DFT results

Formula	Space group	Case	Theory	Remark	Result	observed
Rb2CdF2Cl2	I4/mmm	at 4.5 GPa	AM05	-	calculated band gap 4.02 eV	-
B19 WIr	-	biaxially strained by -2.25% in the (010) plane	HSE12+SOC	-	volume 14.2 Å³/atom	unstrained WIr (Pmma): volume 14.78 Å³/atom (diffraction)
RaAlInTe₄	I222	-	r2SCAN+rVV10	-	volume 37.7 Å³/atom	-
Be₂CdZnO₄	P3m1	-	GAM	-	volume 11.0 Å³/atom	-
As₂TlO₄F	C2/m	-	GGA-PBEsol	-	calculated smallest direct gap 1.320 eV	-
Au₃TaS₃Te	R3m	-	GGA-PBEsol	doubtful	static dielectric constant 8.8	-
Tl₂PbI₄	C2/m	-	GGA-PBEsol	-	volume 42.6 Å³/atom	-
NaH₂I	P2₁/m	-	rVV10	without LO-TO splitting	highest zone-center phonon frequency 4273 cm-1	-
BaCaZnIn	F4̄3m	-	PET-OMat-S (machine-learned potential)	-	lowest optical phonon at the zone centre (negative if imaginary) 55.20 cm⁻¹	-
Pt₃TeS₄Se	R3	-	rVV10	-	density of states within about 0.4 eV of the Fermi level 0.209 states/eV per atom; shear modulus (Hill average) 32.47 GPa; Young's modulus (Hill average) 80.62 GPa; elastic constant C11 170.6 GPa; elastic constant C12 53.80 GPa; elastic constant C13 32.39 GPa	-
Zr3ZnN	Pm-3m	-	LDA	-	calculated band gap 0.00 eV	-
KHClI	Pm	-	LDA	doubtful	hole mass (harmonic mean over directions) 1.408 m_e	-
PtGaGe	F4̄3m	at the lattice parameters of CoGaGe	HSE	-	calculated band gap 0.00 eV	-
Ge₇C	Amm2	-	PET-OMat-S (machine-learned potential)	-	lowest optical phonon at the zone centre (negative if imaginary) 41.65 cm⁻¹	-
Ta₂IrCo₃	R3̄m	-	PET-OMat-S (machine-learned potential)	-	lowest optical phonon at the zone centre (negative if imaginary) -74.52 cm⁻¹	-
ZrTiTe₄	P2/m	-	vdW-DF3-opt1	-	volume 27.7 Å³/atom	-
Mg₂ZnC₃N₆	C2/m	-	GGA-PBEsol	doubtful: it relaxed to a cell whose proportions differ from the given one's by over 8%	mean electron effective mass 0.96 m_e	-
SrAg2Se2	I4/mmm	-	SevenNet-0 (machine-learned potential)	-	lowest optical phonon at the zone centre (negative if imaginary) 45.17 cm⁻¹	-
Na2MgZnAs2	P-4m2	-	GGA-PBEsol	-	lowest optical phonon at the zone centre (negative if imaginary) 98.74 cm⁻¹; mean lattice thermal conductivity at 300 K 2.309 W/(m K); lattice thermal conductivity across the c axis at 300 K 2.688 W/(m K); lattice thermal conductivity along the c axis at 300 K 1.551 W/(m K); mean lattice thermal conductivity at 300 K with a single isotope of each element 2.322 W/(m K)	-
SrGa₄O₇	C2/c	uniaxial strain ε = -0.75% along [010]	r²SCAN	-	volume 14.2 Å³/atom	unstrained SrGa4O7 (C2/c): volume 14.11 Å³/atom (diffraction)
La₄P₃Sb	Cmmm	-	PET-OMat-S (machine-learned potential)	without LO-TO splitting	highest zone-center phonon frequency 245 cm-1	-
CsOsF6	R-3	+3% uniaxial strain along [1-100]	PET-OMat-S (machine-learned potential)	-	energy relative to the unstrained cell 1.708 meV/atom; uniaxial stress, positive in tension 0.524 GPa	-
YRh₂Sn	I4/mmm	-	LDA	-	density of states within about 0.2 eV of the Fermi level 0.355 states/eV per atom; mean Fermi velocity 5.796 10⁵ m/s	-
1T-VTe₂	P3̄m1	biaxially strained by -3% in the (0001) plane	HSE12s	-	net magnetic moment 0.55 μB/atom	-